Compound; Symmetry; Case; Functional; Remark; Result; measured
MgZnO2; P3m1; -; PET-OMAD-S (machine-learned potential); without LO-TO splitting; top optical phonon 530 cm-1; -
K1 Li1 Se1; P4/nmm, No. 129; +1.5% biaxial strain in the (110) plane, other dimensions held; PBEsol; -; calculated band gap 2.5 eV; -
rock-salt strontium oxide; -; -; PBE; -; energy of formation -2.7 eV/atom; formation enthalpy = -592 kJ/mol (NaCl type, 298 K)
fluorite-type nickel disilicide; -; at 5 GPa; PBEsol; -; "density of states within about 0.2 eV of the Fermi level 0.293 states/eV per atom; mean Fermi velocity 6.379 10⁵ m/s; Drude plasma energy (mean over directions) 5.446 eV; resistivity times mean free path, ρλ (mean over directions) 13.18 10⁻¹⁶ Ω m²"; NiSi2 (Fm-3m) at ambient pressure: plasma energy = 4.6 eV (Drude fit to optical constants)
zinc-blende InP; F-43m; at 3 GPa; PBEsol on HSE06 bands + SOC; -; "electron mobility at 300 K (mean over directions) 3306 cm²/(V s); hole mobility at 300 K (mean over directions) 190.0 cm²/(V s)"; "InP (F-43m) at ambient pressure: hole mobility = 150 cm²/(V s) (295 K); InP (cubic, -43m, F-43m): electron mobility = 4600 cm²/(V s) (300 K, undoped)"
Pt7Li; Fm-3m; -; PBEsol; -; energy of formation -0.2 eV/atom; -
B2 AuZn; Pm-3m, No. 221; -; LDA; -; density of states within about 0.2 eV of the Fermi level 0.228 states/eV per atom; -
N3 Ta2 V1; P-6m2, No. 187; on the lattice of Ta2NbN3; PBEsol; -; density of states within about 0.2 eV of the Fermi level 0.075 states/eV per atom; -